{"formula": "ZnSnAsP", "sg": "Cc", "case": "temperature: 300", "xc": "Boltzmann equation in r2SCAN+rVV10", "average lattice thermal conductivity at 300 K (r2SCAN+rVV10) [W/m·K]": 23.2, "lattice thermal conductivity along the least conductive direction at 300 K (BTE, r2SCAN) [W/m·K]": 21.59, "anisotropy factor κ_lat(max)/κ_lat(min) at T = 300 K from the BTE with the r2SCAN meta-GGA": 1.16, "mean ratio of phonon line width to phonon frequency at 300 K (DFT-BTE, r2SCAN) [%]": 0.85, "Wigner coherence term as a fraction of the total lattice thermal conductivity at 300 K (r2SCAN, Boltzmann transport) [%]": 0.38, "experimental value": "ZnSnAsP (alloy, I-42d): thermal conductivity = 2.3 W/(m K) (300 K, flash thermal diffusivity)"}
{"formula": "HfLi2P2", "sg": "#115", "case": "temperature: 300", "xc": "Boltzmann equation in r2SCAN+rVV10", "average lattice thermal conductivity at 300 K (r2SCAN+rVV10) [W/m·K]": 6.77, "lattice thermal conductivity along the least conductive direction at 300 K (BTE, r2SCAN) [W/m·K]": 4.89, "anisotropy factor κ_lat(max)/κ_lat(min) at T = 300 K from the BTE with the r2SCAN meta-GGA": 1.58, "mean ratio of phonon line width to phonon frequency at 300 K (DFT-BTE, r2SCAN) [%]": 2.12, "Wigner coherence term as a fraction of the total lattice thermal conductivity at 300 K (r2SCAN, Boltzmann transport) [%]": 2.17}
{"formula": "ordered Mg0.75Zn0.25S", "sg": "#31", "case": "temperature: 300", "xc": "Boltzmann equation in r2SCAN+rVV10", "average lattice thermal conductivity at 300 K (r2SCAN+rVV10) [W/m·K]": 13.63, "lattice thermal conductivity along the least conductive direction at 300 K (BTE, r2SCAN) [W/m·K]": 12.06, "anisotropy factor κ_lat(max)/κ_lat(min) at T = 300 K from the BTE with the r2SCAN meta-GGA": 1.20, "mean ratio of phonon line width to phonon frequency at 300 K (DFT-BTE, r2SCAN) [%]": 0.85, "Wigner coherence term as a fraction of the total lattice thermal conductivity at 300 K (r2SCAN, Boltzmann transport) [%]": 1.44}
{"formula": "ordered Mg0.5Hg0.5Se", "sg": "#122", "case": "temperature: 300", "xc": "Boltzmann equation in r2SCAN+rVV10", "average lattice thermal conductivity at 300 K (r2SCAN+rVV10) [W/m·K]": 0.653, "lattice thermal conductivity along the least conductive direction at 300 K (BTE, r2SCAN) [W/m·K]": 0.61, "anisotropy factor κ_lat(max)/κ_lat(min) at T = 300 K from the BTE with the r2SCAN meta-GGA": 1.20, "mean ratio of phonon line width to phonon frequency at 300 K (DFT-BTE, r2SCAN) [%]": 5.90, "Wigner coherence term as a fraction of the total lattice thermal conductivity at 300 K (r2SCAN, Boltzmann transport) [%]": 18.12}